monoclinic ordered Sn₀.₂Si₀.₈ (Cm, no. 8), +0.5% biaxial strain in the (010) plane by WC (remark: doubtful: the k-points may have missed a band edge, or a crossing of bands) => theoretical band gap 0.2 eV
orthorhombic CrIn₂KF₁₀ (Pmma, no. 51) by PBE+U => net moment 0.0 μB/atom
orthorhombic ordered Zr₀.₂₅Ti₀.₇₅O₂ (C222, no. 21), +3% uniaxial strain along [001] by PET-OMat-S (machine-learned potential) => volume 12 Å³/atom
PtTiS₂Se₂, nanosheet, on the lattice of SnPtS2Se2 by GGA-PBEsol (remark: doubtful) => ionization energy 5.8 eV
cubic Ag (Fm3̄m, no. 225) by LDA => density of states within about 0.2 eV of the Fermi level 0.276 states/eV per atom, mean Fermi velocity 13.84 10⁵ m/s, Drude plasma energy (mean over directions) 8.956 eV, resistivity times mean free path, ρλ (mean over directions) 8.671 10⁻¹⁶ Ω m²; vs experimental value: plasma energy = 9.01 eV
trigonal HfTi₂CN₂ (P3m1, no. 156), +1.2% biaxial strain in the (0001) plane by GGA-PBEsol => volume 10 Å³/atom
SnGeSi4N8 (Pm), -0.5% biaxial strain in the (001) plane by HSE06@PBE => theoretical band gap 4.1 eV
tetragonal SnO₂ (P4₂/nmc, no. 137), on the lattice of ZrO2 by GGA-PBE => theoretical smallest direct gap 0.893 eV; vs experimental value: unstrained SnO2 (P42/mnm): band gap = 3.6 eV (300 K, optical)
Co3Pd (C2/m), spins ferromagnetic by LDA (VWN) => net moment 1.3 μB/atom
tetragonal TaMoN₂ (P4/mmm, no. 123) by GGA-PBEsol => mean Fermi velocity 6.023 10⁵ m/s
hexagonal Mo₂Zr₂C₃Si (P6₃mc, no. 186), +1.5% uniaxial strain along [1-100] by PET-MAD-S 1.6 (machine-learned potential) => energy relative to the unstrained cell 2.260 meV/atom, uniaxial stress, positive in tension 3.715 GPa
HfTi3N4 (C2/m), +2.4% biaxial strain in the (100) plane, other dimensions held by GGA-PBEsol => density of states within about 0.4 eV of the Fermi level 0.417 states/eV per atom, energy relative to the unstrained cell 22.37 meV/atom, mean in-plane stress, positive in tension 14.59 GPa